Calculated properties

With r2SCAN meta-GGA, we obtain for Mn$_2$Ni$_3$Ga (space group P6$_3$/mmc, no. 194) a volume of 12 Å³ per atom.

Calculations on Ti$_2$WO$_6$ (space group Pbcn, no. 60) with r2SCAN+U yield a volume of 11 Å³ per atom.

With r2SCAN meta-GGA, we obtain for B19 VPt a volume of 14 Å³ per atom. As measured, VPt (P4/mmm) has a volume of 14.08 Å³/atom (diffraction).

Calculations on WIr$_3$Si$_4$ (space group P2$_1$/m, no. 11) with r2SCAN meta-GGA yield a volume of 15 Å³ per atom.

Calculations on SmAgUO$_5$ (space group P2$_1$/c, no. 14) with r2SCAN meta-GGA yield a volume of 15 Å³ per atom.

With r2SCAN meta-GGA, we obtain for La$_2$NiCoO$_6$ (space group R$\bar{3}$, no. 148) a volume of 11 Å³ per atom.

With r2SCAN meta-GGA, we obtain for Lu2NiIn2Sn4 (space group Cmmm) a volume of 23 Å³ per atom.

Calculations on FeV(BO3)2 (space group R-3) with r2SCAN+U yield a volume of 9 Å³ per atom.